Task: estimate the GGA-PBEsol result for cubic PdMoTiZr [F-43m].
Answer: bulk modulus B 175 GPa

Task: estimate the GGA-PBEsol result for a neutral tellurium monovacancy (site 2 of 2) in triclinic Sc6Si2Te3Se [P-1] (36-atom cell, μi = μi(pure element)).
Answer: energy of formation 3.47 eV

Task: estimate the PET-OMAD-S+D3(BJ) (machine-learned potential) result for hexagonal zinc thioindate (ZnIn2S4) [P63mc].
Answer: volume per atom 21.7 Å³/atom
Experiment gives it a volume of 22.63 Å³/atom (diffraction).

Task: estimate the r2SCAN meta-GGA result for substitutional bromine on the arsenic site in NaCl-type indium monoarsenide (1 in every 16 substituted) (remark: doubtful).
Answer: DOS near EF (about ±0.4 eV) 0.459 states/eV per atom

Task: estimate the PET-OMat-S (machine-learned potential) result for substitutional boron on the germanium site (site 2 of 4) in orthorhombic SnGe5 [C2221] (1 in every 20 substituted).
Answer: energy of substitution 0.93 eV

Q: What does HSE06 hybrid DFT give for the (100) surface plane of tetragonal Zn3Pt [I4/mmm] (9.3 Å thick film) (remark: doubtful)?
A: The work function φ is 4.40 eV.

Task: estimate the r2SCAN+SOC result for substitutional tellurium on the sulfur site (3-fold site) in monoclinic CuLaS2 [P21/c] (1 in every 16 substituted).
Answer: calculated largest gap near EF 1.362 eV and calculated gap between the highest occupied and lowest unoccupied levels 1.362 eV

Q: What does BLYP give for Sb substituting for Se in chalcopyrite AgAlSe2 [I-42d] (1 in 16)?
A: The total spin moment per cell is 0.999 Bohr magnetons and the largest local magnetic moment (spin contribution) is 0.220 Bohr magnetons.